Computed values

Tersoff (force field) gives Ge3Si (space group P-6m2, No. 187) a volume per atom of 21.9 A^3/atom. PET-MAD-S 1.6 (machine-learned potential) gives Li2MgCd (space group P63/mmc) a volume per atom of 21.0 A^3/atom. LDA predicts that B6N3AsP2 (space group P31m, No. 157) has a volume per atom of 8.8 A^3/atom. PET-OMat-S+D3(BJ) (machine-learned potential) gives HfSe2 (space group P42/nmc, No. 137) (2 GPa) a volume per atom of 22.8 A^3/atom. r²SCAN+rVV10 gives ZrTi2Si2Ge (space group Cmmm, No. 65) (5 GPa) a volume per atom of 15.5 A^3/atom. Measurements on ScAlO3 (Pnma) find a volume of 9.30 Å³/atom (293 K, diffraction). MACE-MPA-0 (machine-learned potential) gives ScAlO3 (space group C2/m, No. 12) a volume per atom of 11.6 A^3/atom. MEAM (force field) gives MnFeNi2 (space group Cmmm, No. 65) a volume per atom of 11.6 A^3/atom. MACE-MPA-0 (machine-learned potential) gives Fe2SnGe (space group P-6m2) a volume per atom of 16.2 A^3/atom. In the lab, WN (P-6m2) shows a volume of 10.23 Å³/atom (diffraction). r2SCAN predicts that δ-WN (space group P-6m2, No. 187) has a volume per atom of 10.2 A^3/atom. PBE predicts that Mn2Ni2N (space group Cmmm) (at 6 GPa) has a volume per atom of 10.4 A^3/atom. PET-OMat-S (machine-learned potential) gives RuCoIrSi6 (space group P3m1, No. 156) a volume per atom of 14.6 A^3/atom. PBEsol predicts that MgCoTe2 (space group P-4m2, No. 115) (remark: not the ground state) has a volume per atom of 27.4 A^3/atom. PBEsol gives TaSbO5 (space group I4mm, No. 107) a volume per atom of 18.5 A^3/atom. Experiment gives unstrained CaMgC2O6 (R-3) a volume of 10.72 Å³/atom (diffraction). PET-OMAD-S (machine-learned potential) gives dolomite CaMgC2O6 (space group R-3, No. 148) ((0001) plane strained biaxially by -3.6%) a volume per atom of 10.3 A^3/atom. PBEsol predicts that LaBrCl2 (space group Pm, No. 6) has a volume per atom of 27.2 A^3/atom. MACE-MPA-0 (machine-learned potential) predicts that Mn3Co2NiSi6 (space group Cmmm, No. 65) has a volume per atom of 13.2 A^3/atom. r²SCAN+rVV10 gives NbSTe (space group P-6m2, No. 187) a volume per atom of 23.2 A^3/atom. MACE-MPA-0 (machine-learned potential) predicts that NaLaHf2S6 (space group Amm2, No. 38) has a volume per atom of 24.5 A^3/atom. r2SCAN predicts that TiSiO4 (space group P2, No. 3) (-3.6% strain applied along the [010] axis) has a volume per atom of 15.7 A^3/atom. PET-MAD-S 1.6 (machine-learned potential) gives CdHgTe2 (space group P-4m2, No. 115) a volume per atom of 35.4 A^3/atom. PET-MAD-S 1.6 (machine-learned potential) gives TiVSiGe (space group Pm) (-0.8% biaxial strain in the (010) plane) a volume per atom of 14.3 A^3/atom. PBE predicts that GaAlSb2 (space group P3m1, No. 156) has a volume per atom of 30.3 A^3/atom. PBE predicts that BaCu3Ga4 (space group P4/mmm, No. 123) has a volume per atom of 19.4 A^3/atom. PBEsol predicts that Sc3In2N5 (space group R-3m) (-1.2% biaxial strain in the (0001) plane) has a volume per atom of 11.5 A^3/atom. PBEsol predicts that AgCuAu2Sn2 (space group Cmcm, No. 63) has a volume per atom of 18.8 A^3/atom. In experiments on LiCu2P2 (I4/mmm), the volume is 14.43 Å³/atom (diffraction). PBE+D3(BJ) gives LiCu2P2 (space group I4/mmm, No. 139) a volume per atom of 13.9 A^3/atom. PBEsol gives Mn2Fe3Co3 (space group Pmm2, No. 25) (remark: doubtful) a volume per atom of 10.1 A^3/atom. PBEsol gives Ge3SiO8 (space group P2, No. 3) ((100) plane strained biaxially by -2.25%) a volume per atom of 8.6 A^3/atom. PET-OMat-S (machine-learned potential) gives CoZnO2 (space group Cm, No. 8) ((001) plane strained biaxially by -2.25%) a volume per atom of 12.0 A^3/atom. rev-vdW-DF2 predicts that Ge2Sc2Te5 (space group P-3m1, No. 164) has a volume per atom of 28.5 A^3/atom. PBE gives Sc3AlN4 (space group P4/mmm) a volume per atom of 10.9 A^3/atom. PBEsol predicts that TaWMo2C4 (space group P-6m2) (+1.5% uniaxial strain along [1-100]) has a volume per atom of 12.1 A^3/atom.